Computed values

Measurements on unstrained Co (P63/mmc) find a saturation moment per atom of 1.72 μB (single crystal, Magnetization curves down to 2.4 K). HSE predicts that hcp Co (uniaxially strained by -2.4% along [11̄00], zero transverse strain) has a net magnetic moment μ of 1.8 μB per atom.
HSE predicts that alpha-quartz GeO₂ (P3₁21) (remark: doubtful) has a hole effective mass (harmonic mean over directions) of 3.783 m₀.
r²SCAN gives Na₂MnF₆ (sodium manganese fluoride) (P3̄1m) (antiferromagnetic order between adjacent (101̄0) planes) a V/N of 12 Å³/atom.
rev-vdW-DF2 gives POI3 (Pmn21) (+0.5% uniaxial strain along [001]) a V/N of 37 Å³/atom.
LDA gives MgSc₂O (magnesium scandium oxide) (R3̄m) a V/N of 16 Å³/atom.
In the lab, unstrained SiF4 (I-43m) shows a volume of 15.83 Å³/atom (diffraction). r²SCAN+D3(BJ) predicts that SiF₄ (C2/c) (under biaxial strain of +2% in the (001) plane) has a V/N of 14 Å³/atom.
rVV10 gives W₂VSnS₈ (tungsten vanadium tin sulfide) (Imm2) (under biaxial strain of -1.5% in the (010) plane) a density of states within about 0.4 eV of the Fermi energy of 0.266 states/eV per atom, a spin polarization near the Fermi level of 25.78 %, a largest atomic spin magnetic moment of 1.050 Bohr magnetons, a ΔE vs. the undeformed cell of 5.899 meV atom⁻¹ and a half-trace of the in-plane stress tensor (compression negative) of -3.235 GPa.
PBEsol+D3 predicts that C₃H₉IGe (P2₁/m) (in the C₃H₉ISn lattice) has a calculated electronic band gap of 4.0 eV.
GGA-PBEsol gives beta-Al₂TiO₅ (Cmcm) (under biaxial strain of -2.4% in the (001) plane) a hole effective mass (harmonic mean over directions) of 1.173 m₀, a ΔE vs. the undeformed cell of 15.29 meV atom⁻¹ and a half-trace of the in-plane stress tensor (compression negative) of -9.969 GPa.
r²SCAN predicts that Ge₂SnS₂Te (P3̄m1) (remark: doubtful: the gap is so narrow that the bands may be crossed or inverted) has a calculated lowest direct bandgap of 0.050 eV.
r²SCAN predicts that Ge₅SnSe₄Te₂ (Pmm2) has a reflectance at 589 nm of 55.40 %, a refractive index at 589 nm of 4.793, an optical extinction coefficient at a wavelength of 589 nm of 3.071, a refractive index at 193 nm of 0.811 and an optical extinction coefficient at a wavelength of 193 nm of 2.163.
SevenNet-0 (machine-learned potential) gives ordered HgS₀.₁₂₅Se₀.₈₇₅ (P3m1) (remark: without LO-TO splitting) a highest Γ-point phonon frequency of 220 cm⁻¹.